Computed values

compound & symmetry & system & theory & remark & result & expt. \\
\hline
calcium cadmium zinc telluride (CaCd$_2$ZnTe$_4$) & R3m & - & DFT (LDA) & - & mean electron mass 0.09 electron masses & - \\
magnesium scandium niobium oxide (Mg$_2$ScNbO$_6$) & C2/m & - & MACE-MPA-0 (machine-learned potential) & - & bulk modulus 168 GPa & - \\
HfPtPd$_2$ intermetallic & I4/mmm & - & hybrid DFT (HSE06) & - & theoretical band gap 0.00 eV & - \\
yttrium lithium selenide (YLiSe$_2$) & P$\bar{3}$m1 & - & PET-OMat-S+D3(BJ) (machine-learned potential) & - & volume 22.1 Å³ per atom & - \\
cesium palladium hydride (Cs$_2$PdH$_4$) & I4/mmm & - & hybrid DFT (HSE06) & - & theoretical band gap 3.67 eV & - \\
Sc$_4$PAsSb$_2$ & P2/m & - & vdW-DF-cx & - & theoretical band gap 0.00 eV & - \\
Ti$_3$NbNi$_2$ intermetallic & P4/mmm & - & HSEsol & - & density of states within about 0.2 eV of the Fermi level 0.879 states/eV per atom & - \\
Ga$_{4}$InCuY & #123 & - & DFT (r2SCAN) & - & volume 18.9 Å³ per atom & - \\
CdHg5S4Te2 & P3m1 & - & SevenNet-0 (machine-learned potential) & - & volume 30.0 Å³ per atom & - \\
Mg$_5$CdS$_2$Se$_2$Te$_2$ & P1 & - & hybrid DFT (HSE06) & - & energy of formation -1.21 eV per atom & - \\
KNa$_2$RbAg$_2$Bi$_2$ & Pm & - & DFT (r2SCAN) & - & volume 33.1 Å³ per atom & - \\
ScAl3C3 & P63/mmc & - & PET-MAD-S 1.6 (machine-learned potential) & - & volume 11.6 Å³ per atom & volume 11.68 Å³/atom (diffraction) \\
Zr$_2$PSe$_2$ & C2/m & - & r²SCAN+D3(BJ) & - & lattice constant a 6.459 Å; lattice constant b 3.731 Å; lattice constant c 9.478 Å; density 5.545 g/cm³; mean distance to the nearest neighbour 2.657 Å; mean distance from Se to its 3 nearest neighbours 2.687 Å & - \\
magnesium cadmium zinc oxide (Mg$_2$CdZn$_2$O$_5$) & R$\bar{3}$m & - & PET-MAD-S 1.6 (machine-learned potential) & without LO-TO splitting & top optical phonon 628 cm⁻¹ & - \\
TaVGa intermetallic & Imma & - & N12 & - & density of states within about 0.2 eV of the Fermi level 0.760 states/eV per atom & - \\
SrSnHgO$_2$I$_2$ & Cm & - & mTASK & - & hole mass (harmonic mean over directions) 0.969 m_e & - \\
beta-Ag$_2$CdI$_4$ & I$\bar{4}$2m & biaxially strained by +2.4% in the (100) plane & r²SCAN+D4 & - & static permittivity 6.4 & - \\
orthorhombic tridymite (SiO$_2$) & C222$_1$ & - & r²SCAN-L & - & volume 14.6 Å³ per atom & volume 15.08 Å³/atom (diffraction) \\
sodium nickel bromide (Na$_2$NiBr$_5$) & I4mm & - & DFT (LDA) & doubtful: it includes the strain energy of another functional's geometry & energy of formation -1.10 eV per atom & - \\
Y$_2$ScRh$_3$Ni$_3$In$_3$ & Imm2 & biaxially strained by +0.5% in the (010) plane & DFT (r2SCAN) & - & longest distance from Rh to its first shell of neighbours 3.437 Å; strain normal to the (010) plane -0.526 % & - \\
CsAlC2S6 & R-3 & - & DFT (LDA) & doubtful: it includes the strain energy of another functional's geometry & energy of formation -0.35 eV per atom & - \\
BaMg$_4$Ge$_2$Si & P4/mmm & - & PBEsol+D3(BJ) & doubtful: it includes the strain energy of another functional's geometry & energy of formation -0.41 eV per atom & - \\
potassium sodium lithium arsenide (KNaLiAs) & R3m & - & DFT (r2SCAN) & - & mean electron mass 0.14 electron masses & - \\
Pt$_5$S$_3$Se$_5$Te$_2$ & P3m1 & (0001) in-plane biaxial strain of -3%, no out-of-plane cell relaxation & r²SCAN+D3(BJ) & - & mean distance to the nearest neighbour 2.475 Å; shortest distance from Pt to its first shell of neighbours 2.409 Å; longest distance from Pt to its first shell of neighbours 2.617 Å & - \\